First-principles data

DFT (LDA) predicts that CaRh2Ge2 [I4/mmm] has a cell volume per atom of 17 Å^3/atom.

When unstrained SiC (F-43m) is measured, the volume is 10.35 Å³/atom (diffraction). PET-OMAD-S (machine-learned potential) gives 3C-SiC [F-43m, cubic] (-2.4% (001) biaxial strain) a cell volume per atom of 10 Å^3/atom.

Experiment gives Na3SbSe4 (I-43m) a volume of 26.38 Å³/atom (diffraction). revPBE predicts that cubic Na3SbSe4 has a cell volume per atom of 29 Å^3/atom.

In experiments on Ag (Fm-3m), the volume is 17.05 Å³/atom (293 K, diffraction). CHGNet 0.3.0 (machine-learned potential) gives fcc Ag a cell volume per atom of 18 Å^3/atom.

As measured, unstrained GeTe (Fm-3m) has a volume of 27.27 Å³/atom (diffraction). rSCAN gives alpha-GeTe [R3m, rhombohedral] (+0.75% (0001) biaxial strain) a cell volume per atom of 28 Å^3/atom.

Measurements on unstrained CuGaO2 (R-3m) find a volume of 11.32 Å³/atom (diffraction). PET-OMAD-S (machine-learned potential) predicts that delafossite CuGaO2 [R-3m, rhombohedral] (+2% (0001) biaxial strain) has a cell volume per atom of 11 Å^3/atom.

PET-OMAD-S (machine-learned potential) gives Sc4NiPd3Sb4 [P-43m, cubic] a cell volume per atom of 20 Å^3/atom.

When ZnTe (P63mc) is measured, the volume is 27.59 Å³/atom (diffraction). bond-order (force field) gives wurtzite ZnTe a cell volume per atom of 27 Å^3/atom.

DFT (LDA) predicts that CaNi2As2 [I4/mmm, tetragonal] has a cell volume per atom of 15 Å^3/atom.

r2SCAN+D3(BJ) predicts that Sb2AlP3 [I-4m2, tetragonal] has a cell volume per atom of 25 Å^3/atom.

DFT-r2SCAN gives CoNiSn2 [P4/mmm] a cell volume per atom of 15 Å^3/atom.

Experiment gives Li2MgPb (Fm-3m) a volume of 19.49 Å³/atom (diffraction). DFT (LDA) gives Li2MgPb [Fm-3m, cubic] a cell volume per atom of 19 Å^3/atom.

DFT-r2SCAN predicts that L11 PtCu [R-3m, rhombohedral] has a cell volume per atom of 14 Å^3/atom.

As measured, GaP (F-43m) has a volume of 20.24 Å³/atom (diffraction). PBEsol+D3(BJ) gives zinc-blende GaP a cell volume per atom of 20 Å^3/atom.

In the lab, AgInS2 (I-42d) shows a volume of 24.16 Å³/atom (diffraction). PET-OMAD-S (machine-learned potential) gives tetragonal AgInS2 a cell volume per atom of 24 Å^3/atom.

DFT (LDA) gives D022 TiAl3 a cell volume per atom of 15 Å^3/atom.

PET-OMAD-S (machine-learned potential) predicts that ScAlRh2 [P4/mmm] has a cell volume per atom of 15 Å^3/atom.

DFT (LDA) gives ordered AlAs0.25P0.75 [P-43m, cubic] a cell volume per atom of 21 Å^3/atom.

PET-OMAD-S (machine-learned potential) predicts that half-Heusler NbFeBi has a cell volume per atom of 18 Å^3/atom.

When unstrained NbGa3 (I4/mmm) is measured, the volume is 15.65 Å³/atom (293 K, diffraction). DFT (LDA) predicts that D022 NbGa3 (+1.5% (001) biaxial strain) has a cell volume per atom of 15 Å^3/atom.

Experiment gives LiAlO2 (P41212) a volume of 10.43 Å³/atom (345 K, diffraction). DFT-PBEsol gives layered alpha-LiAlO2 a cell volume per atom of 8 Å^3/atom.

In experiments on SnO2 (P42/mnm) at ambient pressure, the volume is 11.92 Å³/atom (diffraction). rigid-ion Morse (force field) gives cassiterite (SnO2) (8 GPa) a cell volume per atom of 12 Å^3/atom.

Experimentally, unstrained BeSO4 (I-4) has a volume of 11.59 Å³/atom (diffraction). SevenNet-l3i5 (machine-learned potential) predicts that BeSO4 [I-4, tetragonal] (-2% (001) biaxial strain) has a cell volume per atom of 12 Å^3/atom.

Experiment gives unstrained NbN (P-6m2) a volume of 10.44 Å³/atom (diffraction). PET-OMAD-S (machine-learned potential) predicts that WC-type NbN (+1% (11-20) biaxial strain) has a cell volume per atom of 11 Å^3/atom.

PET-MAD-S 1.6 (machine-learned potential) predicts that cubic Li3Bi [Fm-3m] has a cell volume per atom of 19 Å^3/atom.

SevenNet-l3i5 (machine-learned potential) gives La2Te2S [P-3m1, trigonal] a cell volume per atom of 36 Å^3/atom.

Experimentally, CaSi2 (P-3m1) has a volume of 22.25 Å³/atom (diffraction). DFT-PBEsol predicts that tetragonal CaSi2 has a cell volume per atom of 20 Å^3/atom.

DFT-PBE predicts that RuAgCu2 [P3m1, trigonal] has a cell volume per atom of 14 Å^3/atom.

SevenNet-l3i5 (machine-learned potential) predicts that B2 CoAl [Pm-3m, cubic] (+0.75% [110] uniaxial strain) has a cell volume per atom of 12 Å^3/atom.

PBE+D3 predicts that ordered Cd0.5Zn0.5Se [P-4m2, tetragonal] (-1% [001] uniaxial strain) has a cell volume per atom of 26 Å^3/atom.

MACE-MPA-0 (machine-learned potential) gives TiWGe [R3m, rhombohedral] (remark: doubtful: it relaxed to a cell whose proportions differ from the given one's by over 8%) a cell volume per atom of 16 Å^3/atom.

In experiments on unstrained Lu (P63/mmc), the volume is 29.50 Å³/atom (diffraction). MACE-MPA-0 (machine-learned potential) predicts that hcp Lu (+1% (0001) biaxial strain) has a cell volume per atom of 29 Å^3/atom.